With DFT-PBEsol, we obtain for ScB₃N₄ (space group Cm) a ρ_calc of 3.268 g/cc, a mean nearest-neighbour distance of 1.550 angstrom, a length of lattice vector a of 9.086 angstrom, a length of lattice vector b of 2.641 angstrom, a c of 5.859 angstrom and a conventional-cell β of 105.4 deg.
With DFT-r2SCAN, we obtain for cesium sodium lanthanum chloride (space group P4/mmm) (remark: doubtful) a directionally averaged hole effective mass (harmonic mean) of 5.098 m0.
Calculations on HfZr2TaSe8 (space group P2/m) (-3.6% uniaxial strain along [001], other dimensions held) with PBE+D3(BJ) yield a mean nearest-neighbour distance of 2.640 angstrom, a minimum first-shell distance around Se of 2.605 angstrom and a maximum distance from Se to its first-shell neighbors of 2.670 angstrom.
With PET-MAD-S 1.6 (machine-learned potential), we obtain for ordered Hf₀.₂₅Ti₀.₇₅O₂ (space group P2/m) ((001) in-plane biaxial strain of -1.2%) an atomic volume of 11 Å3/atom.
With DFT-PBE, we obtain for RuMo (space group R-3m) an electronic DOS in a window of about ±0.2 eV centered on the Fermi energy of 1.058 states/eV per atom, a mean carrier speed at the Fermi energy of 5.379 10⁵ m/s and an energy per atom referenced to the P-3m1 structure of 8.00 meV atom⁻¹.
With DFT (LDA), we obtain for zinc-blende AlAs (space group F-43m) a ν (Hill average) of 0.270, a Vickers hardness predicted by an empirical model of 6.217 GPa, a polycrystalline longitudinal sound velocity of 5.876 km/s, an isotropic aggregate V_S of 3.300 km/s and a θ_D^el of 388.0 K. Experimentally, AlAs (F-43m) has a Poisson's ratio of 0.27, a Vickers hardness of 5 GPa (zincblende), a longitudinal speed of sound of 5.7 km/s (approximate, derived from GaAs/AlAs superlattice line frequencies with elastic model, along growth axis, Raman folded acoustic phonons) and a Debye temperature of 417 K (cubic, 300 K).
With PET-OMat-S (machine-learned potential), we obtain for InTlMg₂H₆ (space group P4/mmm) ((100) in-plane biaxial strain of +3.6%) an atomic volume of 14 Å3/atom.
Calculations on rhombohedral indium sesquioxide with DFT-PBEsol (remark: doubtful) yield a directionally averaged hole effective mass (harmonic mean) of 1.601 m0.
Calculations on ordered FeS₀.₅Se₀.₅ (space group P2₁/m) with DFT (LDA) yield a net magnetic moment μ of 0.0 Bohr magnetons per atom.
Calculations on γ′-Co₃Ta with DFT-PBEsol yield a lowest zone-center optical phonon frequency (negative if imaginary) of 175.1 cm^-1.
With DFT-HSE06, we obtain for YScAlN3 (space group Imm2) a calculated E_g (direct) of 2.290 eV.
With PW91, we obtain for Y3Sc2InN6 (space group P2/m) (+1.5% uniaxial strain along [100], other dimensions held) a directionally averaged hole effective mass (harmonic mean) of 0.488 m0.
Calculations on ordered Ga₀.₇₅In₀.₂₅N (space group C2/m) with DFT-PBE yield an atomic volume of 11 Å3/atom.
With DFT-r2SCAN, we obtain for Zn₄Hg₂Se₃Te₃ (space group P3m1) an incompressibility of 51 GPa.
With revPBE, we obtain for wurtzite magnesia an atomic volume of 12 Å3/atom. In experiments on MgO (Fm-3m), the volume is 9.33 Å³/atom (diffraction).
With LAK, we obtain for W₃Ti₂ZrN₆ (space group P3m1) an electronic DOS in a window of about ±0.4 eV centered on the Fermi energy of 0.380 states/eV per atom.
Calculations on Cd4SSeTe2 (space group Pm) with DFT-PBEsol yield a length of lattice vector a of 7.208 angstrom, a length of lattice vector b of 4.401 angstrom, a c of 7.619 angstrom, a ρ_calc of 5.605 g/cc, a mean nearest-neighbour distance of 2.628 angstrom and a conventional-cell β of 90.02 deg.
With DFT-HSE06, we obtain for ordered Hf₀.₅Zr₀.₅O₂ (space group P-4m2) a calculated E_g (direct) of 6.061 eV.
With Tersoff (force field), we obtain for a freestanding sheet of boron nitride (both in-plane lattice constants changed by +1.5%) an energy difference ΔE with respect to the unstrained lattice of 13.22 meV atom⁻¹ and an average in-plane stress (tensile positive) of 5.043 N/m.
Calculations on SrCaCu2Se4 (space group P4/mmm) with LAK yield an electronic DOS in a window of about ±0.2 eV centered on the Fermi energy of 0.273 states/eV per atom.
With DFT-PBEsol, we obtain for Pb3Ge7C2 (space group Cm) a formation enthalpy of 0.6 eV per atom.
With DFT-PBE, we obtain for KFe2S6 (space group Fd-3m) (remark: not the ground state) a net magnetic moment μ of 0.5 Bohr magnetons per atom.
With DFT-PBEsol, we obtain for Cu₇InO₄ (space group C2/m) a lowest zone-center optical phonon frequency (negative if imaginary) of 33.08 cm^-1.
Calculations on zirconium orthosilicate (space group Cmmm) with PET-MAD-S 1.6 (machine-learned potential) (remark: without LO-TO splitting) yield a highest Γ-point phonon frequency of 862 cm^-1. As measured, ZrSiO4 (zircon, tetragonal, I41/amd) has a highest zone-centre phonon of 1008 cm⁻¹ (Raman spectroscopy).